Calculated properties

With PBE0@PBE, we obtain for TlLaAsCl (R3m) a calculated lowest direct band-gap energy E_dir of 3.900 eV.
Experiment gives unstrained SiO2 (P42/mnm) an optical gap of 8.75 eV (single crystal, 290 K, optical absorption threshold). With PBE0@PBE, we obtain for SiO2 (silicon dioxide) (P6_422) ((0001)-plane biaxial strain: +3%) a calculated lowest direct band-gap energy E_dir of 8.345 eV.
With GFN1-xTB (tight binding), we obtain for W3MoS3Se5 (Cm) ((100)-plane biaxial strain: -1.6%) a calculated lowest direct band-gap energy E_dir of 1.505 eV.
When unstrained Se (P3221) is measured, the smallest direct gap is 1.95 eV (at an unstated temperature). With PBE+D3(BJ), we obtain for Se (selenium) (P3_121) (biaxially strained by +2% in the (0001) plane, cell otherwise fixed) a calculated lowest direct band-gap energy E_dir of 0.624 eV.
Calculations on In2AlSb3 (C222_1) (keeping the Ga2AlSb3 lattice) with vdW-DF-cx yield a calculated lowest direct band-gap energy E_dir of 0.938 eV.
Calculations on an isolated sheet of SrBi2O4 (in-plane ε_xx = ε_yy = +0.75%) with HSE06@PBE yield a calculated lowest direct band-gap energy E_dir of 4.243 eV.
With HSE06@PBE, we obtain for HgBe3S4 (P3m1) a calculated lowest direct band-gap energy E_dir of 1.979 eV.
Calculations on CdZnBr2I2 (Pmm2) with GW (G0W0 from LDA) yield a calculated lowest direct band-gap energy E_dir of 3.526 eV.
When MgZnO2 (alloy, P63mc) is measured, the band gap is 4.5 eV (film). Calculations on MgZnO2 (R-3m) (+2% biaxial strain in the (0001) plane) with WC yield a calculated lowest direct band-gap energy E_dir of 2.537 eV.
Experiment gives SrTiO3 (I4/mcm) a band gap of 3.26 eV (perovskite, single crystal, 3 K, optical absorption). With DFT (LDA), we obtain for tetragonal SrTiO3 (I4/mcm) a calculated lowest direct band-gap energy E_dir of 1.901 eV.
Calculations on In2Ga3AlAs6 (Cm) with HSE06@PBE yield a calculated lowest direct band-gap energy E_dir of 0.911 eV.
Experimentally, GeO2 (P42/mnm) has a band gap of 4.68 eV (rutile, 10 K, optical absorption). With HSE06+D3(BJ), we obtain for rutile germania a calculated lowest direct band-gap energy E_dir of 3.535 eV.
Calculations on GaAlSeS (P3m1) (+2.4% biaxial strain in the (0001) plane) with GW (G0W0 from PBE) yield a calculated lowest direct band-gap energy E_dir of 2.160 eV.
With HSE06@PBE, we obtain for KAg3O2 (P-3m1) a calculated lowest direct band-gap energy E_dir of 2.518 eV.
As measured, GaAl2N3 (alloy, P63mc) has a band gap of 4.87 eV (film, optical transmittance and reflectance). With HSE06@PBE, we obtain for GaAl2N3 (Immm) a calculated lowest direct band-gap energy E_dir of 3.924 eV.
In the lab, LaOI (P4/nmm) shows a band gap of 4.82 eV (powder, diffuse reflectance). Calculations on LaOI (lanthanum oxyiodide) (P4/nmm) with DFT (LDA) yield a calculated lowest direct band-gap energy E_dir of 3.135 eV.
With HSE06@PBE, we obtain for GeSn3O4 (Cm) a calculated lowest direct band-gap energy E_dir of 2.640 eV.
Experiment gives V2O5 (Pmmn) a smallest direct gap of 2.3 eV (powder, diffuse reflectance). With PBE0+D3(BJ)-ATM, we obtain for beta-vanadium(V) oxide a calculated lowest direct band-gap energy E_dir of 3.932 eV.
With DFT-HSE06, we obtain for GeTi2O6 (C2) a calculated lowest direct band-gap energy E_dir of 5.581 eV.
Calculations on Sn3SSeTe (P3m1) (on the lattice of Pb3SSeTe) with DFT (LDA) yield a calculated lowest direct band-gap energy E_dir of 0.424 eV.
When InGaP2 (alloy, F-43m) is measured, the band gap is 1.9 eV (295 K). Calculations on CuAu-ordered InGaP2 (P-4m2) with GW (G0W0 from PBEsol) yield a calculated lowest direct band-gap energy E_dir of 1.508 eV.
Calculations on Hf3Si3N8 (P-6) (keeping the Ge3Si3N8 lattice) with PBE0 yield a calculated lowest direct band-gap energy E_dir of 2.868 eV.
With HSE06@PBE, we obtain for a sheet of In6TeSSe4 (+1.6% uniaxial strain in its plane, at right angles to a shortest lattice vector) a calculated lowest direct band-gap energy E_dir of 2.053 eV.
As measured, SnO2 (P42/mnm) has a band gap of 3.5 eV (n-type electrode). Calculations on SnO2 (stannic oxide) (C222_1) (keeping the TiO2 lattice) with HSEsol yield a calculated lowest direct band-gap energy E_dir of 3.607 eV.
Calculations on Mo2SSe3 (P3m1) with TPSS yield a calculated lowest direct band-gap energy E_dir of 1.227 eV.
With HSE06@PBE, we obtain for Ga2AlSb3 (Imm2) (under uniaxial strain of -3% in the [100] direction) (remark: doubtful: the k-mesh, or the interpolation on it, may be too coarse) a calculated lowest direct band-gap energy E_dir of 1.130 eV.
Measurements on unstrained AgCl (Fm-3m) find a smallest direct gap of 5.15 eV. With HSE06@PBE, we obtain for rock-salt silver(I) chloride (+1.5% [110] uniaxial strain, lateral dimensions fixed) a calculated lowest direct band-gap energy E_dir of 4.622 eV.
Measurements on unstrained SiC (cubic, F-43m) find a smallest direct gap of 6.0 eV (300 K). Calculations on 6H-SiC (P63mc) (+2% biaxial strain in the (0001) plane, other dimensions held) with GFN1-xTB (tight binding) yield a calculated lowest direct band-gap energy E_dir of 2.957 eV.
With optB86b-vdW, we obtain for SnGeSe2 (Cmc2_1) ((100)-plane biaxial strain: +0.8%) a calculated lowest direct band-gap energy E_dir of 0.365 eV.
With DFT-PBE, we obtain for Cu2ZnTiSe4 (I-42m) a calculated lowest direct band-gap energy E_dir of 0.562 eV.
When MgGeO3 (Pbca) is measured, the optical gap is 5.68 eV (polycrystal, 295 K, diffuse reflectance). With DFT (LDA), we obtain for MgGeO3 (magnesium metagermanate) (P4mm) a calculated lowest direct band-gap energy E_dir of 2.345 eV.
Calculations on MgCd5Se5Te (Cm) with HSE06@PBE yield a calculated lowest direct band-gap energy E_dir of 1.416 eV.